DFT results

Al$_2$Co$_5$Ir (space group Amm2, no. 38) by r2SCAN+rVV10 => net magnetic moment μ 1.05 μB/atom
V$_3$S$_2$Te$_4$ (space group P3m1, no. 156), ferromagnetic (11$\bar{2}$0) sheets with alternating magnetization by rev-vdW-DF2 => net magnetic moment μ 0.00 μB/atom
D03 triiron silicide, -1.2% axial strain in the [001] direction by LDA (VWN) => net magnetic moment μ 1.07 μB/atom [measured: unstrained Fe3Si (DO3, Fm-3m): saturation moment per atom 1.2 μB (extrapolated to 0 K)]
gadolinium oxychloride (space group P4/nmm, no. 129), -3% axial strain in the [001] direction by optB86b-vdW+U+SOC => net magnetic moment μ 2.32 μB/atom
PbCo$_2$Ce$_2$GeH$_2$ (space group P4mm, no. 99) by AM05 => net magnetic moment μ 0.06 μB/atom
L10 FeNi by LDA (remark: not the ground state) => net magnetic moment μ 0.00 μB/atom [measured: Fe0.5Ni0.5 (alloy, Fm-3m): saturation moment per atom 1.56 μB (single crystal, 300 K, disordered, volume magnetization)]
CoPtNi4 (space group Pm) by HSE => net magnetic moment μ 0.97 μB/atom
CrVNb$_3$N$_5$ (space group R3m, no. 160) by GGA-PBEsol => net magnetic moment μ 0.18 μB/atom
TaFeSr$_2$O$_6$ (space group P4/mmm, no. 123), biaxially strained by +3% in the (001) plane, cell otherwise fixed by GGA-PBEsol => net magnetic moment μ 0.41 μB/atom
ZnFe$_4$Ta (space group F$\bar{4}$3m, no. 216) by SOGGA11 => net magnetic moment μ 0.96 μB/atom
Hf$_3$VS$_4$Te$_4$ (space group P3m1, no. 156) by PBEsol+SOC => net magnetic moment μ 0.10 μB/atom
L10 PdMn by AM05 => net magnetic moment μ 0.00 μB/atom
full-Heusler FeCo$_2$Si, +3.6% [001]/[110] shear strain by optPBE-vdW => net magnetic moment μ 1.33 μB/atom [measured: unstrained FeCo2Si (Fm-3m): saturation moment per atom 1.49 μB (bulk)]
AlNi6Ga (space group P4/mmm) by GGA-PBEsol => net magnetic moment μ 0.18 μB/atom
VPt2SSe5 (space group P3m1) by rev-vdW-DF2+SOC => net magnetic moment μ 0.15 μB/atom
Pt$_5$CrP (space group P4/mmm, no. 123), ferromagnetic (001) sheets with alternating magnetization by LDA => net magnetic moment μ 0.00 μB/atom
Ge$_2$MnTe$_4$ (space group R$\bar{3}$m, no. 166), under biaxial strain of +1.5% in the (0001) plane by rev-vdW-DF2 => net magnetic moment μ 0.45 μB/atom
MnUBa$_2$S$_6$ (space group Fm$\bar{3}$m, no. 225), +1.5% axial strain in the [110] direction by r2SCAN+SOC => net magnetic moment μ 0.49 μB/atom
cubic BaFeO3 (space group Pm-3m), -2.4% uniaxial strain along [111] by GGA-PBEsol => net magnetic moment μ 0.70 μB/atom [measured: unstrained BaFeO3 (cubic perovskite, Pm-3m): saturation moment per atom 0.7 μB (powder, in a saturating field, magnetisation)]
Pd$_2$NpSi$_2$ (space group I4/mmm, no. 139), under biaxial strain of +3.6% in the (110) plane by r2SCAN-L (remark: not the ground state) => net magnetic moment μ 0.77 μB/atom
uranium sesquinitride (space group P$\bar{3}$m1, no. 164) by OFR2 => net magnetic moment μ 0.60 μB/atom
GaZnU (space group P6$_3$/mmc, no. 194) by PBEsol+SOC => net magnetic moment μ 0.64 μB/atom
FeV (space group P4/nmm, no. 129) by HSE (remark: doubtful) => net magnetic moment μ 0.68 μB/atom [measured: FeV (CuZn type, Pm-3m): saturation moment per atom 0.49 μB (0 K, ordered state)]
Ni7Al (space group Fm-3m) by OFR2 => net magnetic moment μ 0.38 μB/atom
Co2Ga2Se5 (space group P-3m1), at 4.5 GPa by v2-sregTM => net magnetic moment μ 0.22 μB/atom
FeSc$_3$S$_6$ (space group R$\bar{3}$, no. 148) by optB88-vdW => net magnetic moment μ 0.30 μB/atom
Ti$_4$CrNbSi$_2$C$_8$ (space group Pm, no. 6) by r²SCAN => net magnetic moment μ 0.18 μB/atom
lead iron tantalate (space group P4/mmm, no. 123), under biaxial strain of -3.6% in the (110) plane by LDA+U (remark: not the ground state) => net magnetic moment μ 0.50 μB/atom
NiGeO$_3$ (space group R$\bar{3}$, no. 148), constrained to the NiTiO$_3$ lattice by r²SCAN => net magnetic moment μ 0.00 μB/atom
LaCuTa2O7Cl (space group P4/mmm) by HSE => net magnetic moment μ 0.08 μB/atom
Cr$_4$GeC$_2$As (space group P$\bar{6}$m2, no. 187) by r²SCAN => net magnetic moment μ 1.09 μB/atom
HNiOCl (space group Cm), spins 120° spiral by HSE => net magnetic moment μ 0.00 μB/atom